Calculated properties

[PET-OMat-S+D3(BJ) (machine-learned potential)] cesium potassium beryllium bromide (CsKBe₂Br₆) (Cm): compression modulus = 12 GPa
[PBEsol] TiSi₂C₃ (P3m1): compression modulus = 199 GPa
[PET-MAD-S 1.6 (machine-learned potential)] lead silicide (Pb₃Si₄) (R3̄m): compression modulus = 54 GPa
[MACE-MPA-0 (machine-learned potential)] cesium lanthanum silver bromide (Cs₂LaAgBr₆) (Fm3̄m): compression modulus = 19 GPa
[PET-OMAD-S+D3(BJ) (machine-learned potential)] zinc cadmium mercury telluride (ZnCdHg₂Te₄) (P4̄2m): compression modulus = 47 GPa
[PBEsol] Mg₆Se₅S (P6̄2m): compression modulus = 66 GPa
[PBEsol] Sr2CuAuO4 (P4/mmm): compression modulus = 88 GPa
[PBEsol] half-Heusler TiNiGe: compression modulus = 161 GPa
[LDA] cubic perovskite CsMgCl₃: compression modulus = 42 GPa
[PBEsol] strontium palladium oxide (SrPdO₃) (Cmcm): compression modulus = 151 GPa
[SevenNet-l3i5 (machine-learned potential)] Co-Au compound CoAu₅ (Cmmm) (remark: not the ground state; doubtful: it relaxed to a cell whose proportions differ from the given one's by over 8%): compression modulus = 146 GPa
[PET-OMAD-S (machine-learned potential)] alpha-GeTe (R3m): compression modulus = 40 GPa [expt.: bulk modulus 36.7 GPa (resonant ultrasound spectroscopy at room temperature)]
[r2SCAN] beryllium zinc cadmium telluride (BeZnCdTe₃) (Cc): compression modulus = 49 GPa
[PET-OMat-S (machine-learned potential)] Ba-Ag-In compound BaAgIn₆ (P4/mmm): compression modulus = 36 GPa
[MACE-MPA-0 (machine-learned potential)] LaZnGe (Imma): compression modulus = 62 GPa
[PBEsol] yttrium lutetium tungsten oxide (Y₄Lu₂WO₁₂) (P1̄): compression modulus = 155 GPa